According to r2SCAN meta-GGA, ordered Si0.5Ge0.25Sn0.25 (space group Cm) has a unit cell dimension a of 15.21 Å, a unit-cell parameter b of 4.053 Å, a c-axis lattice parameter of 7.052 Å, a density of 4.269 g cm⁻³, an avg. NN distance r_NN of 2.432 Å and a cell angle beta (conventional cell) of 117.6 deg.

At the rVV10 level, AgCdSb3 (space group I4mm) shows a unit cell dimension a of 4.009 Å, a c-axis lattice parameter of 16.94 Å, a density of 7.141 g cm⁻³, an avg. NN distance r_NN of 2.947 Å and an average interlayer spacing of 8.472 Å.

According to DFT (PBEsol), Ge_{As} in Ca2AsH (space group P4/mmm) (1/8 substitution) has a unit cell dimension a of 4.740 Å, a c-axis lattice parameter of 3.791 Å, a mean dopant-site bond length (CN = 8) of 3.037 Å and a ΔV_atom/V_atom of 0.285 %.

Experimentally, Li2ZrN2 (P-3m1) has a = 3.285, c = 5.461 Å (powder diffraction). At the DFT (PBEsol) level, lithium zirconium nitride (Li2ZrN2) (space group P-3m1) shows a unit cell dimension a of 3.260 Å, a c-axis lattice parameter of 5.423 Å, a density of 4.428 g cm⁻³, an avg. NN distance r_NN of 2.106 Å and a smallest interatomic separation of 2.073 Å.

Experiment gives MgCuAl2 (Cmcm) a = 4.012, b = 9.265, c = 7.124 Å (diffraction, on the paper's own axes). At the DFT (PBEsol) level, MgCuAl2 (space group Cmcm) shows a unit cell dimension a of 3.959 Å, a unit-cell parameter b of 9.224 Å, a c-axis lattice parameter of 7.115 Å, a density of 3.626 g cm⁻³, an avg. NN distance r_NN of 2.531 Å and a smallest interatomic separation of 2.497 Å.

According to PBE+D3(BJ), MgH4ZnO4 (space group P2/m) has a unit cell dimension a of 4.571 Å, a unit-cell parameter b of 3.183 Å, a c-axis lattice parameter of 5.508 Å, a density of 3.268 g cm⁻³, an avg. NN distance r_NN of 1.200 Å and a cell angle beta (conventional cell) of 90.07 deg.

According to PBE+D3(BJ), As_{S} (site 2 of 3) in ordered SnS1.5Se0.5 (space group P3m1) (biaxial ε_∥ = +1% on (0001), doping level 1/12) has a unit cell dimension a of 3.746 Å, a c-axis lattice parameter of 11.29 Å, a mean dopant-site bond length (CN = 3) of 2.703 Å and a ΔV_atom/V_atom of -3.068 %.

According to DFT (PBEsol), Mg3CdN2I2 (space group Cmm2) has a unit cell dimension a of 7.445 Å, a unit-cell parameter b of 7.616 Å, a c-axis lattice parameter of 6.216 Å, a density of 4.402 g cm⁻³, an avg. NN distance r_NN of 2.266 Å and a Mg–neighbour distance averaged over the 2 closest atoms of 2.048 Å.